DFT-r2SCAN gives CsUO3 (Pm-3m) a computed E_g of 1.59 eV.
r2SCAN+rVV10 gives Sc3BC3 (P4/mmm) a computed E_g of 0.00 eV.
HSE06+D3 predicts that ordered GaSb0.5As0.5 (I-42d) has a computed E_g of 1.28 eV. When GaSb0.5As0.5 (alloy, F-43m) is measured, the band gap is 0.81 eV.
DFT-HSE06 gives AgMgF3 (Pnma) a computed E_g of 4.28 eV.
DFT-r2SCAN gives Pd2Cd3In2 (Ibam) a computed E_g of 0.00 eV.
DFT-HSE06 predicts that F2SSr2 (I4/mmm) has a computed E_g of 4.71 eV.
HSE06+D3 predicts that Cd3(OH)2Cl4 (R-3m) has a computed E_g of 1.91 eV.
DD-r2SCANH with spin-orbit coupling gives PbTiI6 (P-3m1) a computed E_g of 3.07 eV.
DFT-HSE06 gives Heusler Ga2IrLi a computed E_g of 0.00 eV. When Ga2IrLi (Fm-3m) is measured, the band gap is 0 eV (a metal, no gap).
DFT-HSE06 gives delafossite CuLaO2 a computed E_g of 3.89 eV.
DFT-HSE06 gives BeCaO2 (P3121) a computed E_g of 6.88 eV.
DFT-HSE06 predicts that Zn23Cr7TiSnN32 (Cm) has a computed E_g of 2.02 eV.